First-principles data

Q: What does PET-OMAD-S (machine-learned potential) give for cubic Ag₁₂In₃Bi in Im3̄m, no. 229 (-1.2% uniaxial strain along [001])?
A: The volume is 18.2 A^3/atom.

Task: estimate the MS0 result for monoclinic tantalum dioxide (TaO₂) in P2₁/c, no. 14.
Answer: volume 11.6 A^3/atom
Experiment gives TaO2 (I41/a) a volume of 11.31 Å³/atom (diffraction).